First-principles data

Formula	Symmetry	Case	Method	Remark	Result	observed
zinc-blende ZnO	-	(110) surface plane, 9.7 Å thick layer	r²SCAN	-	surface energy 1.16 J/m²	-
orthorhombic CaCl2	Pnnm	-	rSCAN	-	theoretical widest gap near the Fermi level 6.119 eV; theoretical gap between filled and empty levels 6.119 eV	band gap 10.5 eV (single crystal, XPS and quantum yield)
Mg4SeTe3	P-4m2	Cl substituting for Se, 1 in 4	PET-OMat-S (machine-learned potential)	-	substitution energy 0.31 eV	-
HfTiO4	P21/m	(010) surface, 7.7 Å film	optB88-vdW	-	theoretical smallest direct gap 3.854 eV	-
monoclinic TiGeSi₂O₈	C2, no. 5	-	AM05	-	mean electronic relative permittivity 2.673; long-wavelength refractive index (mean over directions) 1.635	-
tetragonal sodium magnesium arsenide (NaMgAs)	P4/nmm, no. 129	(101) surface plane, 11.2 Å thick layer	GGA-PBEsol	-	mean distance to the nearest neighbour 2.745 Å; distance between the film's outermost nuclei 10.94 Å; shortest distance between two atoms 2.545 Å	-
aluminum nitride (AlN)	-	(112̄0) surface plane, 4.7 Å thick layer	r2SCAN+D4	-	ionization potential 5.51 eV	AlN (P63mc): ionisation energy 9.5 eV (air-exposed epitaxial film, unchanged after sputter and anneal, synchrotron ARUPS)
monoclinic ordered Mg₀.₅Cd₀.₅Cl₂	P2/c, no. 13	atomically thin sheet, layer count 2	PBE0@PBE	-	electron affinity 2.98 eV	-
orthorhombic copper zinc sulfide (CuZnS₂)	Pmc2₁, no. 26	(010) surface plane, 6.5 Å thick layer	GGA-PBE	-	density of states within about 0.2 eV of the Fermi level 0.917 states/eV per atom	-
indium bromide (InBr₃)	-	atomically thin sheet	HSEsol	-	theoretical band gap 4.22 eV	-
rhombohedral lanthanum scandium hydride (LaScH₄)	R3̄m, no. 166	(112̄0) surface plane, 5.5 Å thick layer	PET-OMat-S (machine-learned potential)	-	surface energy 0.74 J/m²	-
tetragonal Pd-Ni-Ga-Al compound PdNiGaAl	P4mm, no. 99	-	GGA-PBEsol	-	energy of formation -0.64 eV per atom	-
La2NiZnSb4	P-4m2	neutral Sb-on-Ni antisite, 32-atom cell, from the pure elements	PET-OMat-S (machine-learned potential)	-	defect formation energy 2.24 eV	-
rhombohedral magnesium sulfide (MgS₂)	R3̄m, no. 166	(112̄0) surface plane, 4.0 Å thick layer	GGA-PBE	-	ionization potential 5.72 eV	-
monoclinic cesium aluminum oxide (Cs₃AlO₃)	P2₁/c, no. 14	P(O) center (site 2 of 3), 1 out of 12	GGA-PBE	-	theoretical widest gap near the Fermi level 1.576 eV; theoretical gap between filled and empty levels 0.542 eV	-
BiSbSe₃	-	atomically thin sheet	PBE+D3(BJ)	-	electron affinity 4.84 eV	-
CdZnSSe	R3m	(11-20) surface, 8.0 Å film	GGA-PBE	-	electron affinity 3.93 eV	-
tetragonal strontium tin phosphide (SrSnP)	P4/nmm, no. 129	(100) surface plane, 6.5 Å thick layer	r²SCAN	-	work function 3.32 eV	-
hexagonal Nb₂CO	P6̄m2, no. 187	(112̄0) surface plane, 4.5 Å thick layer	GGA-PBE	-	work function 3.67 eV	-
trigonal Li-Y-Bi compound Li₃YBi₂	P3̄m1, no. 164	(101̄0) surface plane, 12.1 Å thick layer	GGA-PBEsol	-	work function 3.72 eV	-
rhombohedral gallium indium phosphide (GaIn₆P₇)	R3m, no. 160	Ge(In) center (site 2 of 6), 16.7% Ge doping	PBE+D3(BJ)	-	theoretical gap between filled and empty levels 0.000 eV	-
Ag4Al	R-3m	(10-11) surface, 10.0 Å film	EAM (force field)	-	surface energy 1.08 J/m²	-
cubic sodium calcium yttrium selenide (Na₃CaYSe₄)	P4̄3m, no. 215	Ti(Y) center, 1 out of 4	r²SCAN	-	lattice constant a 6.465 Å; mean distance from the doped site to its 4 nearest neighbours 2.552 Å; change in volume per atom -2.329 %	-
rhombohedral HgCdSTe	R3m, no. 160	P(S) center, 1 out of 7	DFT-LDA	doubtful: it includes the strain energy of another functional's geometry	substitution energy 1.21 eV	-
half-Heusler LiZnAs	F-43m	-	HSE06@PBE	-	theoretical band gap 1.33 eV	band gap 1.51 eV (300 K, optical absorption edge)
trigonal NbSi₃C₄	P3m1, no. 156	Si(Nb)⁰ center, relative to the pure elements, supercell of 32 atoms	r²SCAN	-	defect formation energy -0.87 eV	-
ThTe2I2	C2/m	-	PET-MAD-S 1.6+D3(BJ) (machine-learned potential)	-	volume 41.3 Å³ per atom	volume 39.44 Å³/atom (diffraction)
cubic Au-In-Ga compound AuInGa	F4̄3m, no. 216	Zn(In) center, 1 out of 8	GGA-PBE	doubtful: it includes the strain energy of another functional's geometry	substitution energy 0.08 eV	-
Si2GeSn	P3m1	neutral Si-on-Sn antisite, 36-atom cell, from the pure elements	r²SCAN	-	defect formation energy -0.38 eV	-
rhombohedral Si₉C	R3m, no. 160	-	Tersoff (force field)	-	bulk modulus 141 GPa	-
orthorhombic Al₂GaIn₅P₆Sb₂	Fmm2, no. 42	-	GGA-PBEsol	-	energy of formation -0.22 eV per atom	-
trigonal C₂As₂Te	P3̄m1, no. 164	-	PBE+D3(BJ)	without LO-TO splitting	top optical phonon 594 cm⁻¹	-